Simulation summary

In the lab, unstrained ZnS (F-43m) shows an electron mass of 0.2 m_e (infrared cyclotron resonance in pulsed fields). r2SCAN gives 8H-ZnS (P63mc) (-0.8% biaxial strain in the (0001) plane) a CBM effective mass of 0.20 m_0.
In experiments on unstrained SiC (4H, P63mc), the electron mass is 0.36 m_e (300 K). PBEsol predicts that 4H-SiC (P63mc) (-3.6% biaxial strain in the (0001) plane) has a CBM effective mass of 0.34 m_0.
r2SCAN predicts that MgZn3O4 (P3m1, #156) (+3% biaxial strain in the (0001) plane, other dimensions held) has a CBM effective mass of 0.23 m_0.
PW91 gives SnSi2O6 (C222) (-1.5% biaxial strain in the (100) plane) a CBM effective mass of 0.73 m_0.
PBE predicts that a sheet of SnCdSe2 (+1.5% uniaxial strain along a shortest lattice vector) has a CBM effective mass of 0.34 m_0.
revPBE gives cubic PbHfO3 a CBM effective mass of 0.28 m_0.
r2SCAN gives HgAsNI2 (Amm2, #38) a CBM effective mass of 0.83 m_0.
PBEsol gives NaHZnSiO4 (P2_12_12_1, #19) (+2.25% biaxial strain in the (100) plane, other dimensions held) a CBM effective mass of 0.44 m_0.
r2SCAN gives HfZr3O8 (Amm2, #38) (+1% biaxial strain in the (010) plane) a CBM effective mass of 0.90 m_0.
mBJ predicts that BiGaO3 (P6_3/mmc, #194) has a CBM effective mass of 0.41 m_0.
PBEsol predicts that Ga3AlP2Sb2 (Pmm2, #25) (remark: doubtful: the gap is so narrow that the bands may be inverted) has a CBM effective mass of 0.05 m_0.
In experiments on Si3N4 (amorphous), the electron mass is 0.5 m_e (film, approximate value). GFN1-xTB (tight binding) gives β-Si3N4 (P63/m) a CBM effective mass of 1.25 m_0.
PBEsol gives T2-MgAl2C2 (+1.2% biaxial strain in the (0001) plane) a CBM effective mass of 0.36 m_0.
revPBE gives HgZn5S6 (P3m1, #156) a CBM effective mass of 0.15 m_0.
PBEsol+D3 gives 2H-AlN (+1.6% uniaxial strain along [0001]) a CBM effective mass of 0.35 m_0.
GFN1-xTB (tight binding) predicts that GaB4N5 (R3m, #160) (+2% biaxial strain in the (10-10) plane, other dimensions held) (remark: doubtful) has a CBM effective mass of 2.21 m_0.
GLLB-SC gives ZrGeO4 (P-4m2, #115) (at 6 GPa) a CBM effective mass of 0.34 m_0.
GLLB-SC predicts that B6P (R-3m) has a CBM effective mass of 0.37 m_0.
PBE gives Pb2SnTiO6 (R3m) (-0.8% uniaxial strain along [0001]) a CBM effective mass of 0.92 m_0.
Experimentally, BP (zincblende, F-43m) has an electron mass of 0.67 m_e (300 K). GFN1-xTB (tight binding) gives wurtzite BP (P63mc) a CBM effective mass of 0.54 m_0.
PBE gives LuSH (P4/nmm, #129) a CBM effective mass of 0.35 m_0.
PBEsol predicts that Li8HfO6 (R-3, #148) (+3.6% biaxial strain in the (0001) plane, other dimensions held) has a CBM effective mass of 0.62 m_0.
r2SCAN+D3(BJ) predicts that SeO2 (P4_12_12, #92) has a CBM effective mass of 2.30 m_0.
SCAN gives In2Ga2AlP5 (R3m, #160) (at 0.5 GPa) a CBM effective mass of 0.12 m_0.
WC predicts that NaLiAl2O4 (Pc) (+2% biaxial strain in the (100) plane) has a CBM effective mass of 0.44 m_0.
rVV10 predicts that Sn2Ge2SSe3 (Pm) (+0.75% shear strain between [001] and [100]) has a CBM effective mass of 0.33 m_0.
LDA gives HfZrO4 (P-4m2, #115) (at 3 GPa) a CBM effective mass of 0.75 m_0.
r2SCAN+D3(BJ) gives CSiO4 (P-6m2, #187) a CBM effective mass of 0.69 m_0.
r2SCAN gives cubic Sr2NiWO6 (Fm-3m) (at 2 GPa) (remark: doubtful) a CBM effective mass of 0.79 m_0.
GLLB-SC gives YGe2SbTe5 (P3m1) (at 4 GPa) a CBM effective mass of 0.17 m_0.
mBJ predicts that CdZn2S3 (P3m1) (+1.6% biaxial strain in the (0001) plane) has a CBM effective mass of 0.28 m_0.
LDA predicts that AlGaN2 (P3m1) (-0.5% uniaxial strain along [1-100]) has a CBM effective mass of 0.25 m_0.